{"formula": "GeSi13", "sg": "R3m, no. 160", "xc": "GFN1-xTB (tight binding)", "VRH shear modulus G [GPa]": 45.78, "Young's modulus (Voigt–Reuss–Hill average) [GPa]": 116.0, "c11 [GPa]": 151.2, "c12 [GPa]": 53.08}
{"formula": "Se", "sg": "C2, no. 5", "xc": "rVV10", "VRH shear modulus G [GPa]": 14.84, "Young's modulus (Voigt–Reuss–Hill average) [GPa]": 37.49, "ν_VRH": 0.263, "observed": "Se (amorphous): Young's modulus = 9.62 GPa, Poisson's ratio = 0.33; Se (gray, P3121): shear modulus = 6.46 GPa"}
{"formula": "MoW2GeSi5", "sg": "Cm, no. 8", "xc": "PET-OMAD-S (machine-learned potential)", "VRH shear modulus G [GPa]": 159.4, "Young's modulus (Voigt–Reuss–Hill average) [GPa]": 380.0, "highest Γ-point phonon frequency of the simulation cell [cm⁻¹]": 414.3, "formation energy referenced to the Cm phases of W3GeSi5 and Mo3GeSi5 [meV/atom]": -0.761}
{"formula": "B1 ZnO", "xc": "optB88-vdW", "VRH shear modulus G [GPa]": 92.20, "Young's modulus (Voigt–Reuss–Hill average) [GPa]": 240.6, "c11 [GPa]": 307.6, "c12 [GPa]": 154.0, "c44 [GPa]": 104.2, "ν_VRH": 0.305, "observed": "ZnO (hexagonal, P63mc): Young's modulus = 122 GPa (293 K, polycrystal average from single-crystal data); ZnO (wurtzite, P63mc): shear modulus = 45 GPa, Poisson's ratio = 0.353 (single crystal, average computed from measured stiffnesses)"}
{"formula": "CoCu4", "sg": "C2/m, no. 12", "xc": "PET-OMat-S (machine-learned potential)", "VRH shear modulus G [GPa]": 58.79, "Young's modulus (Voigt–Reuss–Hill average) [GPa]": 156.3, "ν_VRH": 0.329, "polycrystalline longitudinal sound velocity [km s⁻¹]": 5.078, "transverse elastic wave velocity in the polycrystal [km s⁻¹]": 2.561, "Debye temperature (elastic) [K]": 377.6}
{"formula": "hexagonal InN", "xc": "r2SCAN", "VRH shear modulus G [GPa]": 56.56, "Young's modulus (Voigt–Reuss–Hill average) [GPa]": 149.5, "c11 [GPa]": 223.0, "c12 [GPa]": 109.6, "c13 [GPa]": 90.79, "c33 [GPa]": 228.0, "observed": "C12 = 104 GPa (wurtzite, 300 K); InN (P63mc): C11 = 225 GPa (film, grazing-incidence inelastic x-ray scattering), C13 = 108 GPa (film, grazing-incidence inelastic x-ray scattering), C33 = 265 GPa (film, grazing-incidence inelastic x-ray scattering)"}
{"formula": "Al4P3As", "sg": "R3m, no. 160", "xc": "SevenNet-l3i5 (machine-learned potential)", "VRH shear modulus G [GPa]": 38.82, "Young's modulus (Voigt–Reuss–Hill average) [GPa]": 100.6, "c11 [GPa]": 144.7, "c12 [GPa]": 57.62, "c13 [GPa]": 45.32, "c33 [GPa]": 151.6}
{"formula": "Ni8Ag2Cu2Sn3Sb", "sg": "I4/mmm, no. 139", "xc": "PET-OMat-S (machine-learned potential)", "VRH shear modulus G [GPa]": 32.17, "Young's modulus (Voigt–Reuss–Hill average) [GPa]": 89.64, "highest Γ-point phonon frequency of the simulation cell [cm⁻¹]": 236.8, "formation energy referenced to the P4/mmm phases of Ni4AgCuSn2 and Ni4AgCuSb2 [meV/atom]": -8.920, "ν_VRH": 0.393}
{"formula": "TaSiC2", "sg": "P3m1", "xc": "PET-MAD-S 1.6 (machine-learned potential)", "VRH shear modulus G [GPa]": 103.4, "Young's modulus (Voigt–Reuss–Hill average) [GPa]": 265.9, "c11 [GPa]": 361.5, "c12 [GPa]": 92.29, "c13 [GPa]": 143.4, "c33 [GPa]": 388.1}
{"formula": "NaSc3HgSb2As2", "sg": "Cmm2, no. 35", "xc": "PET-OMat-S (machine-learned potential)", "VRH shear modulus G [GPa]": 10.64, "Young's modulus (Voigt–Reuss–Hill average) [GPa]": 29.33, "highest Γ-point phonon frequency of the simulation cell [cm⁻¹]": 273.6, "formation energy referenced to the P-43m phases of NaSc3HgSb4 and NaSc3HgAs4 [meV/atom]": -2.373}
{"formula": "Na3Ba3BiP2", "sg": "P-6, no. 174", "xc": "SevenNet-l3i5 (machine-learned potential)", "VRH shear modulus G [GPa]": 15.88, "Young's modulus (Voigt–Reuss–Hill average) [GPa]": 40.55, "highest Γ-point phonon frequency of the simulation cell [cm⁻¹]": 170.1, "formation energy referenced to the P-62m phases of NaBaP and NaBaBi [meV/atom]": 17.86, "ν_VRH": 0.277, "polycrystalline longitudinal sound velocity [km s⁻¹]": 3.458}
{"formula": "CoCuAl2", "sg": "Pmn21, no. 31", "xc": "PET-OMat-S (machine-learned potential)", "VRH shear modulus G [GPa]": 29.56, "Young's modulus (Voigt–Reuss–Hill average) [GPa]": 82.78}
{"formula": "Hf2TiC3", "sg": "Immm, no. 71", "xc": "SevenNet-0 (machine-learned potential)", "VRH shear modulus G [GPa]": 148.6, "Young's modulus (Voigt–Reuss–Hill average) [GPa]": 373.2, "highest Γ-point phonon frequency of the simulation cell [cm⁻¹]": 615.3, "formation energy referenced to the Fm-3m phases of TiC and HfC [meV/atom]": 51.84, "ν_VRH": 0.255, "polycrystalline longitudinal sound velocity [km s⁻¹]": 6.630}
{"formula": "MnBi2Se2Te2", "sg": "R-3m, no. 166", "xc": "PET-OMat-S+D3(BJ) (machine-learned potential)", "VRH shear modulus G [GPa]": 18.15, "Young's modulus (Voigt–Reuss–Hill average) [GPa]": 46.57, "c11 [GPa]": 66.38, "c12 [GPa]": 25.95, "c13 [GPa]": 24.75, "c33 [GPa]": 44.71}
{"formula": "In3AlN4", "sg": "Pm, no. 6", "xc": "GFN1-xTB (tight binding)", "VRH shear modulus G [GPa]": 31.98, "Young's modulus (Voigt–Reuss–Hill average) [GPa]": 84.71, "ν_VRH": 0.324, "HV (empirical estimate) [GPa]": 4.829, "polycrystalline longitudinal sound velocity [km s⁻¹]": 4.716, "transverse elastic wave velocity in the polycrystal [km s⁻¹]": 2.405}
{"formula": "Ge5Si7", "sg": "Cm, no. 8", "xc": "PET-OMat-S (machine-learned potential)", "VRH shear modulus G [GPa]": 54.53, "Young's modulus (Voigt–Reuss–Hill average) [GPa]": 131.1, "ν_VRH": 0.202, "HV (empirical estimate) [GPa]": 8.234}
{"formula": "FeBiI", "sg": "Pmn21, no. 31", "xc": "PET-OMat-S (machine-learned potential)", "VRH shear modulus G [GPa]": 36.91, "Young's modulus (Voigt–Reuss–Hill average) [GPa]": 93.23}
{"formula": "YAlN2", "sg": "P4/mmm", "xc": "PET-OMat-S+D3(BJ) (machine-learned potential)", "VRH shear modulus G [GPa]": 142.1, "Young's modulus (Voigt–Reuss–Hill average) [GPa]": 337.8, "c11 [GPa]": 377.8, "c12 [GPa]": 67.78, "c13 [GPa]": 93.00, "c33 [GPa]": 365.4}
{"formula": "Al4Sb3As", "sg": "P-43m, no. 215", "xc": "PET-OMat-S+D3(BJ) (machine-learned potential)", "VRH shear modulus G [GPa]": 30.26, "Young's modulus (Voigt–Reuss–Hill average) [GPa]": 77.40, "highest Γ-point phonon frequency of the simulation cell [cm⁻¹]": 352.7, "formation energy referenced to the F-43m phases of AlSb and AlAs [meV/atom]": 20.00}
{"formula": "TiNbSi4", "sg": "F222", "xc": "MACE-MPA-0 (machine-learned potential)", "VRH shear modulus G [GPa]": 122.0, "Young's modulus (Voigt–Reuss–Hill average) [GPa]": 299.5}
{"formula": "InGaAl2P4", "sg": "R3m, no. 160", "xc": "GFN1-xTB (tight binding)", "VRH shear modulus G [GPa]": 33.10, "Young's modulus (Voigt–Reuss–Hill average) [GPa]": 85.81, "c11 [GPa]": 118.3, "c12 [GPa]": 48.58, "c13 [GPa]": 41.00, "c33 [GPa]": 134.4}
{"formula": "Mg4ZnO5", "sg": "R-3m, no. 166", "xc": "PBEsol", "VRH shear modulus G [GPa]": 107.8, "Young's modulus (Voigt–Reuss–Hill average) [GPa]": 265.7, "c11 [GPa]": 327.3, "c12 [GPa]": 89.90}
{"formula": "BaPbSn2O6", "sg": "Fm-3m, no. 225", "xc": "LAK", "VRH shear modulus G [GPa]": 100.7, "Young's modulus (Voigt–Reuss–Hill average) [GPa]": 251.5}
{"formula": "LaTeO", "sg": "Cmce, no. 64", "xc": "MACE-MPA-0 (machine-learned potential)", "VRH shear modulus G [GPa]": 22.41, "Young's modulus (Voigt–Reuss–Hill average) [GPa]": 60.05, "highest Γ-point phonon frequency of the simulation cell [cm⁻¹]": 407.2, "ν_VRH": 0.340, "polycrystalline longitudinal sound velocity [km s⁻¹]": 3.713, "transverse elastic wave velocity in the polycrystal [km s⁻¹]": 1.828}